With HSE06, we obtain for TlIn4I5 in Immm, #71 a volume per atom of 43.8 Å3/atom. With B3PW91, we obtain for MgTiN2 in R-3m, #166 (under 1.5 GPa pressure) a volume per atom of 9.7 Å3/atom. Calculations on TiCuAl2 in P4/mmm, #123 with LAK yield a volume per atom of 14.8 Å3/atom. With rev-vdW-DF2, we obtain for TlBiS2 in R-3m, #166 (under 1 GPa pressure) a volume per atom of 27.0 Å3/atom. Experimentally, TlBiS2 (R-3m) at ambient pressure has a volume of 26.59 Å³/atom (295 K, diffraction). With TM, we obtain for ordered Hf2In0.5Al0.5 in P-6m2, #187 a volume per atom of 20.3 Å3/atom. With PET-OMAD-S (machine-learned potential), we obtain for VW in Cmme a volume per atom of 14.4 Å3/atom. Calculations on Ba3As2Bi in P-62m with PET-OMAD-S+D3(BJ) (machine-learned potential) yield a volume per atom of 36.1 Å3/atom. With PBEsol, we obtain for ordered Ba2Sb0.5P0.5 in P4/mmm, #123 a volume per atom of 39.7 Å3/atom. Calculations on K2PdO2 in Cmc21, #36 with HSE06 yield a volume per atom of 16.6 Å3/atom. Calculations on TiRh2Al3 in P4/mmm, #123 with HSE06 yield a volume per atom of 14.1 Å3/atom. With TM, we obtain for cubic Laves phase ZrCo2 a volume per atom of 13.3 Å3/atom. Measurements on it find a volume of 13.89 Å³/atom (diffraction). Calculations on Ti3NbN4 in Pmm2, #25 with PBEsol yield a volume per atom of 9.8 Å3/atom. With PET-OMat-S (machine-learned potential), we obtain for CuNiGe3O8 in Cm (-2.25% biaxial strain in the (100) plane) a volume per atom of 10.4 Å3/atom. With PBEsol, we obtain for Ti2Nb2Ru in I4/mmm, #139 a volume per atom of 15.8 Å3/atom. Calculations on B20 PtAl ((111) biaxial strain, ε = +0.8%) with EAM (force field) yield a volume per atom of 15.4 Å3/atom. With LDA, we obtain for Ga3PO7 in R3m, #160 a volume per atom of 10.9 Å3/atom. Experiment gives Ga3PO7 (R3m) a volume of 10.98 Å³/atom (293 K, diffraction).